We ran PET-OMat-S (machine-learned potential) on orthorhombic ordered Ba<sub>2</sub>In<sub>0.5</sub>Ga<sub>2.5</sub>Si (Imm2) and found that its formation energy is -0.42 eV per atom. When cubic ZnPd<sub>2</sub>Cu (Fm-3m) is calculated with MACE-MPA-0 (machine-learned potential), the lowest optical-branch frequency at the BZ center (negative for an imaginary mode) is 138.0 cm^-1. When trigonal LaSn<sub>2</sub> (P-3m1) (keeping the SrSn<sub>2</sub> lattice) is calculated with DFT-HSE06 (remark: without LO-TO splitting), the highest optical phonon frequency at Γ is 117 cm^-1. When A15 Mo<sub>3</sub>Pt (Pm-3n) is calculated with DFT-PBEsol, the volume is 15.2 A^3/atom. In experiments on it, the volume is 15.50 Å³/atom (diffraction). We ran PET-OMat-S (machine-learned potential) on hexagonal Mg<sub>3</sub>Sc<sub>3</sub>Pt<sub>2</sub> (P-62m) and found that its stiffness matrix element C44 is 37.00 GPa, its Poisson's ratio (Hill) is 0.327, its polycrystalline longitudinal elastic wave velocity v<sub>l</sub> is 4.413 km/s, its aggregate shear-wave velocity V<sub>S</sub> is 2.238 km/s and its Debye temperature Θ<sub>D</sub> from the average sound velocity is 272.3 K. When MgMn2NAs (Cmcm) is calculated with DFT-HSE06 (remark: doubtful: a missing or small moment may come from starting with too little spin, or none), the N(E) within ~0.2 eV of E<sub>F</sub> is 0.438 states/eV per atom. When tetragonal Al<sub>4</sub>N<sub>2</sub>PAs (P-42m) is calculated with DFT (LDA), the volume is 14.8 A^3/atom. We ran PBEsol+DMFT on orthorhombic TaW<sub>2</sub>MoN<sub>4</sub> (Pmm2) and found that its maximum PM-phase persistent d-shell moment is 0.105 μB, its instantaneous d-shell moment (maximum over sites) is 1.695 μB and its ratio of the quasiparticle effective mass to the band mass is 1.048.